Within GGA-PBEsol, a (11-20) film of RbMgCrBr6 (about 10 Å thick, with Cl for the outermost Br) is found to have an electron affinity of 5.30 eV.

the MgSn4Te5 (11-20) surface [R-3m, #166] (8.8 Å slab) was studied in SCAN+rVV10, where its electron affinity equals 3.94 eV.

Within r²SCAN, Hg_Cu in a sheet of CuC4N2H4Cl2 (substituted fraction x = 1/4) is found to have an electron affinity of 4.83 eV.

The (001) surface of CaLaCuTe3 [P21/m] (9.6 Å film) was studied in HSE, where its electron affinity equals 3.62 eV.

the SrMgH4 (010) surface [Cmc2_1, #36] (13.3 Å slab) was studied in HSE, where its electron affinity equals 1.67 eV.

the TaTi2O6 (001) surface [P4_2/mnm, #136] (8.9 Å slab) was studied in HSE, where its electron affinity equals 3.20 eV.

Within r²SCAN+rVV10, the AcSCl (110) surface [F-43m, #216] (17.2 Å slab) is found to have an electron affinity of 1.64 eV.

Within HSE, a (001) film of Sr2NF (about 13 Å thick, with Cl for the outermost F) is found to have an electron affinity of 1.44 eV.

Within HSE, the (100) surface of CsNaPtAs2 [Cmcm] (6.8 Å film) is found to have an electron affinity of 0.84 eV.

Within HSE, neutral Vac_C in a sheet of CoC4N2H4Cl2 (cell size N_atoms = 26) (remark: doubtful) is found to have an electron affinity of 4.12 eV.

the ordered AlAs0.6Sb0.4 (11-20) surface [R3m, #160] (4.1 Å slab) was studied in r²SCAN, where its electron affinity equals 3.62 eV.

The (010) surface of Sc2Se3 (scandium(III) selenide) [P2_1/m, #11] (5.7 Å slab) was studied in r²SCAN, where its electron affinity equals 4.20 eV.

The (11-20) surface of SrTiF6 (strontium hexafluorotitanate) [R-3m, #166] (10.7 Å slab) was studied in GGA-PBEsol, where its electron affinity equals 5.06 eV.

Within HLE17, neutral Vac_N in a sheet of CuC3NH4I (cell size N_atoms = 40) (remark: doubtful) is found to have an electron affinity of 5.89 eV.

The (110) surface of SnSe (tin selenide) [I4/mmm, #139] (9.1 Å slab) was studied in HSE, where its electron affinity equals 3.99 eV. Measurements on SnSe (orthorhombic (GeS-type, Pnma)) find an electron affinity of 4.03 eV ((100) face, photoemission plus optical absorption).

A thin (11-20)-oriented layer of ordered InP0.75Sb0.25 (≈11-Å-thick layer, film plane {110} in the underlying cubic frame) was studied in HSE, where its electron affinity equals 3.92 eV.

Neutral Cl_Au in a sheet of AgAuCl4 (silver tetrachloroaurate) (cell size N_atoms = 36) was studied in HISS, where its electron affinity equals 5.36 eV.

Within r²SCAN+D3(BJ), an atomically thin sheet of MoSSe [R3m, #160] (4 layers thick) (remark: doubtful) is found to have an electron affinity of 3.82 eV.

the SrAlSiH (11-20) surface [P3m1, #156] (8.4 Å slab) was studied in HLE17, where its electron affinity equals 3.71 eV.

the MoInO4 (001) surface [P2_1/c, #14] (3.6 Å slab) was studied in PBEsol+SOC, where its electron affinity equals 4.49 eV.

the ordered GeS0.5Te0.5 (11-20) surface [R3m, #160] (4.0 Å slab) was studied in GGA-PBEsol, where its electron affinity equals 4.01 eV.

Within HISS, the (110) surface of GeTe [P4/m] (13.8 Å film) is found to have an electron affinity of 4.39 eV. In the lab, GeTe (R3m) shows an electron affinity of 4.2 eV (2e+20 carriers per cm³, from Al-Al2O3-GeTe junction, tunnelling).

The (11-20) surface of CsRbO [R3m] (6.2 Å film) was studied in MGGAC, where its electron affinity equals 1.00 eV.

Within r²SCAN+D3(BJ), the FrYO2 (11-20) surface [P6_3/mmc, #194] (8.9 Å slab) is found to have an electron affinity of 0.79 eV.

the NaCrF6 (001) surface [Fm-3m, #225] (8.1 Å slab) was studied in HSE, where its electron affinity equals 7.32 eV.

Within TPSS, the cotunnite lead chloride (100) surface (7.7 Å slab) is found to have an electron affinity of 2.94 eV.

the MgBeZnTe3 (11-20) surface [P3m1, #156] (10.6 Å slab) was studied in MS0, where its electron affinity equals 3.17 eV.

A sheet of GeSSe [P21/c] (2 layers) was studied in HSE06+D3, where its electron affinity equals 3.55 eV.

the NaInSi2O6 pyroxene (001) surface (5.1 Å slab) was studied in r²SCAN, where its electron affinity equals 4.33 eV.

The (110) surface of half-Heusler ZrNiGe [F-43m] (8.2 Å film) was studied in vdW-DF, where its electron affinity equals 3.41 eV.

An atomically thin sheet of γ′-gallium selenide (3 layers thick) was studied in rev-vdW-DF2, where its electron affinity equals 4.48 eV. When GaSe (phase not stated) is measured, the electron affinity is 3.35 eV.

A sheet of BiIn2SbTe6 was studied in r²SCAN+rVV10 (remark: doubtful), where its electron affinity equals 4.67 eV.